Ni3Co2Cu [P-3m1, no. 164] | GGA-PBEsol | formation enthalpy: 0.15 eV per atom
ZrNbSiC [P63mc, no. 186], on the lattice of ZrNbAlC | GGA-PBEsol | resistivity ρ at 300 K: 25.7 μΩ-cm
SrPd2P2 [I4/mmm, no. 139] | r2SCAN meta-GGA | volume per atom: 17.6 Å^3/atom; vs experiment: volume 17.48 Å³/atom (diffraction)
FrLuSe2 [R-3m, no. 166] | PET-MAD-S 1.6 (machine-learned potential) | lowest Γ-point phonon frequency excluding acoustic modes (imaginary reported as negative): 33.35 1/cm
Ta2NbTiN4 [Pmm2, no. 25], on the lattice of Ta2NbVN4 | r2SCAN meta-GGA | electron-phonon coupling constant λ: 0.331 | conduction-electron mean free path at room temperature: 5.463 nm
V4C3 [C2/m] | vdW-DF2 (remark: doubtful: it includes the strain energy of another functional's geometry) | relative energy E_rel (reference: Cmmm structure): 33.99 meV per atom
Al2ZrO5 [Cmcm], +1% biaxial strain in the (001) plane, other dimensions held | GW (G0W0@r2SCAN) | calculated VBM–CBM gap: 7.12 eV
BaCd2N2 [P-3m1, no. 164] | PET-OMAD-S (machine-learned potential) | lowest Γ-point phonon frequency excluding acoustic modes (imaginary reported as negative): 85.86 1/cm
ordered Sn0.5Ge0.5O2 [I41md, no. 109] | GGA-PBEsol (remark: doubtful) | total (electronic + ionic) dielectric constant: 16.6
Pb2MgI6 [P-31m] | DSH | calculated VBM–CBM gap: 3.86 eV
isoferroplatinum (FePt3), +1.5% uniaxial strain along [110] | HSE06 hybrid DFT (remark: not the ground state) | volume per atom: 14.8 Å^3/atom; vs experiment: unstrained FePt3 (Pm-3m): volume 14.42 Å³/atom (diffraction)
Li7TaO6 [R3], -2.4% uniaxial strain along [0001] | PET-MAD-S 1.6+D3(BJ) (machine-learned potential) | volume per atom: 8.9 Å^3/atom